Simulation summary

formula	symmetry	system	functional	remark	result	observed
Gd8Nb7VO32	No. 5	-	r²SCAN	-	theoretical density 6.74 g cm⁻³; signed distance to the hull of all other phases (positive above) 8 meV/atom; cohesive energy of the solid 6.98 eV atom⁻¹	-
Sc3AuN	No. 74	(121) facet	r²SCAN	-	γ_surf 1.7 J/m²	-
Sr16Al24O48Se3I	F-43m	-	r²SCAN	-	theoretical density 3.23 g cm⁻³; signed distance to the hull of all other phases (positive above) 6 meV/atom; cohesive energy of the solid 6.05 eV atom⁻¹; N(EF) 0.04 per eV per atom	-
SnSbSe2Cl	No. 12	-	r2SCAN+rVV10	-	theoretical density 5.01 g cm⁻³; signed distance to the hull of all other phases (positive above) 60 meV/atom; cohesive energy of the solid 3.14 eV atom⁻¹	-
Ta4C3N	No. 221	(001) facet, slab: large	RPBE	-	Ead of H using RPBE -0.18 eV	-
wurtzite-stannite Cu2ZnSiS4	-	-	r²SCAN	-	net spin moment 0.0 μB per atom	-
Bi3AsTe2	C2/c	(110) surface	r2SCAN+rVV10	perhaps lowered by a distortion	γ_surf 0.3 J/m²	-
MoO2(NO3)2	No. 14	-	r2SCAN+rVV10	-	ΔEf -0.9 eV atom⁻¹	-
NaCuO	No. 139	-	r2SCAN+U	-	ΔEf -1.2 eV atom⁻¹	-
Zr5NiSb9	No. 85	-	r²SCAN	-	theoretical band-gap energy 0.0 eV	-
monoclinic Cu2SiS3	-	-	HSE	-	theoretical Eg^dir 2.46 eV	band gap 2.56 eV (powder)
CaGa2I6	R3	-	r2SCAN+rVV10	-	net spin moment 0.0 μB per atom	-
NaP5	No. 62	-	HSE	-	theoretical Eg^dir 2.01 eV	-
La7Mo7O30	No. 148	-	r2SCAN+rVV10	-	theoretical band-gap energy 0.1 eV	-
BaSr3Ti4O12	P4/mmm	-	HSE06 (on a learned potential's structures, which DFT didn't relax again where its forces were small, with any size correction from that potential's own relaxations, and in HSE06's lattice)	-	HSE06 3D percolation barrier for interstitial H migration 0.362 eV	-
Bi8CuSi7O28	No. 1	-	r²SCAN	-	theoretical density 6.59 g cm⁻³; cohesive energy of the solid 5.09 eV atom⁻¹	-